1. Cr2Ni2AgAu3 intermetallic (Fmmm, No. 69): BEEF-vdW N(E) within ~0.2 eV of E_F 0.810 states/eV per atom, spin polarisation in the vicinity of the Fermi level 63.78 %, maximum local spin moment 3.621 μB
2. TiGeO4 (I-4m2, No. 119): DFT-PBEsol formation energy from the elements -2.39 eV/atom
3. hafnium rhodium indium silicide HfRh4In2Si (P4/mmm, No. 123), (001) in-plane biaxial strain of -1%: HSEsol computed energy band gap 0.00 eV
4. strontium manganese iridium arsenide SrMnIrAs2 (F222, No. 22), uniaxially strained by +1.6% along [001]: DFT-PBEsol N(E) within ~0.4 eV of E_F 0.525 states/eV per atom, maximum local spin moment 2.487 μB, E_strain 0.625 meV per atom, uniaxial stress (+ tensile, − compressive) 0.726 GPa
5. B2Al3N4P (I-4m2, No. 119): evGW0@r2SCAN computed energy band gap 2.47 eV
6. NbMnRhAl intermetallic (F-43m, No. 216): DFT-HSE06 polycrystalline Poisson's ratio ν (Hill average) 0.245, isotropic aggregate V_P 7.032 km s⁻¹, transverse acoustic velocity v_T in polycrystalline form 4.086 km s⁻¹, Debye characteristic temperature from elastic data 562.3 K
7. CoNiFeCu (Pmm2), +3% biaxial strain in the (001) plane, other dimensions held: DFT-PBEsol total magnetic moment per atom 1.20 μB/atom
8. MoCoNiSi6 (Imm2): MACE-MPA-0 (machine-learned potential) bulk modulus 165 GPa
9. Ga4NAs2P (R3m, No. 160), external pressure of 5 GPa: DFT-r2SCAN N(E) within ~0.2 eV of E_F 0.051 states/eV per atom
10. lithium copper chloride LiCuCl3 (Cmc2_1, No. 36): vdW-DF-C09 N(E) within ~0.2 eV of E_F 0.502 states/eV per atom, spin polarisation in the vicinity of the Fermi level -32.41 %, maximum local spin moment 0.390 μB
11. ScGaAl2N4 (Cm): DD-r2SCANH computed energy band gap 5.15 eV
12. C4H6Te2 (Fdd2, No. 43): PET-OMAD-S+D3(BJ) (machine-learned potential) cell volume per atom 13.3 Å3/atom
13. CsLiTeBr4Cl2 (C2, No. 5), external pressure of 8 GPa: evGW0@r2SCAN computed smallest direct gap 3.739 eV
14. cerium iridium palladium silicide Ce2Ir3PdSi4 (P-4m2, No. 115): SevenNet-0 (machine-learned potential) second-order elastic constant C44 33.76 GPa, polycrystalline Poisson's ratio ν (Hill average) 0.408, isotropic aggregate V_P 4.446 km s⁻¹, transverse acoustic velocity v_T in polycrystalline form 1.751 km s⁻¹, Debye characteristic temperature from elastic data 227.9 K
15. cubic potassium hexabromotellurate(IV), under uniaxial strain of -3% in the [001] direction, other dimensions fixed: DD-PBE0 computed smallest direct gap 3.606 eV
16. brookite TiO2 (Pbca), +0.75% uniaxial strain along [100]: DFT-r2SCAN average electron effective mass 1.32 m_e; vs experimental value: unstrained TiO2 (anatase, I41/amd): electron mass 1 m_e (approximate)
17. Cu2GeS3 (copper germanium sulphide) (Imm2, No. 44), (100) in-plane biaxial strain of +4.5%: DFT-r2SCAN (remark: doubtful) E_strain 30.87 meV per atom
18. C3S8 (P-1): HSEsol computed energy band gap 2.43 eV
19. bismuth selenide Bi3Se4 (R-3m, No. 166), uniaxially strained by -1% along [0001]: rev-vdW-DF2 cell volume per atom 29.0 Å3/atom; vs experimental value: unstrained Bi3Se4 (R-3m): volume 29.67 Å³/atom (diffraction)
20. yttrium oxide Y2O (P-3m1, No. 164), in the unit cell of Sc2O: DFT-r2SCAN second-order elastic constant C13 142.6 GPa, second-order elastic constant C33 272.7 GPa, second-order elastic constant C44 7.50 GPa, polycrystalline Poisson's ratio ν (Hill average) 0.417
21. cesium palladium hydride Cs2PdH6 (Fm-3m, No. 225): DFT (LDA) polycrystalline Poisson's ratio ν (Hill average) 0.351, isotropic aggregate V_P 2.488 km s⁻¹, transverse acoustic velocity v_T in polycrystalline form 1.190 km s⁻¹, Debye characteristic temperature from elastic data 151.4 K
22. HgSnSTe (P4/mmm, No. 123), external pressure of 2 GPa: HSEsol computed energy band gap 0.00 eV
23. PdNiF6 (R-3), spins up-down-up-down: AM05 maximum local spin moment 1.508 μB, relative energy E_rel (ferromagnetic start = 0) 3.720 meV per Ni atom
24. body-centered cubic elemental potassium: DFT-r2SCAN cell volume per atom 76.1 Å3/atom; vs experimental value: volume 71.77 Å³/atom (66 K, diffraction)